First-principles data

[r2SCAN+rVV10] B2Mg3O6 (Pnnm): average volume per atom = 9.2 Å³/atom [experimental value: volume = 9.29 Å³/atom (diffraction)]
[r2SCAN] CaO6SiTe (P312): bulk modulus K = 130 GPa
[DD-RSH-CAM] Al3Ca3N5 (P-1): calculated DD-RSH-CAM minimum direct gap minus fundamental gap = 0.16 eV
[r2SCAN] SnTiZn2 (P4/mmm): shear modulus = 64 GPa, elastic modulus = 161 GPa
[r2SCAN] Fe2Si2Sr (I4/mmm): theoretical density = 4.91 g/cm3, E_compound − E_competing phases = 103 meV atom⁻¹, E_coh = 4.35 eV per atom, total DOS at the Fermi energy = 0.42 per eV per atom
[DD-r2SCANH with spin-orbit coupling] KSn3As3 (Pnma): E_g^dir − E_g (DD-r2SCANH) = 0.22 eV
[r2SCAN+DMFT at 600 K with a fixed double counting] Ti5Pd4P4 (I4/m): magnetic-ion contribution to the states at the poorer edge of the DMFT gap (0 if there is no gap or a wide band sets it) = 0.00 %
[r2SCAN] NiTc (P4/mmm), (201) face: workfunction = 4.81 eV